1. chalcopyrite silver indium telluride: PET-MAD-S 1.6 (machine-learned potential) elastic constant C44 16.16 GPa, isotropic Poisson ratio (VRH) 0.378, longitudinal sound speed in the polycrystalline material 3.068 km s⁻¹, transverse sound velocity vt of the polycrystalline aggregate 1.361 km s⁻¹, ΘD (elastic) 141.1 K [experiment: longitudinal speed of sound = 3.159 km/s (diamond-like, ceramic, ultrasonic resonance interference), transverse speed of sound = 1.516 km/s (diamond-like, ceramic, ultrasonic resonance interference), Debye temperature = 156 K (chalcopyrite, calorimetric, 0 K value, low-temperature specific heat)]
2. VMoN2 (space group P-3m1), -2.4% (0001) biaxial strain: revTPSS density of states within about 0.2 eV of the Fermi energy 0.453 states/eV per atom, average electron speed at the Fermi level 5.180 10⁵ m/s
3. ordered Hg0.5Zn0.5S0.5Se0.5 (space group R3m), under uniaxial strain of -3.6% in the [0001] direction, other dimensions fixed: Stillinger-Weber (force field) E(ε) − E(0) 11.55 meV per atom, uniaxial stress (tension positive) -4.396 GPa
4. Li4SnSiAs4 (space group Amm2), on the lattice of Li4SnSiP4: PBE+D3(BJ) density of states within about 0.2 eV of the Fermi energy 0.205 states/eV per atom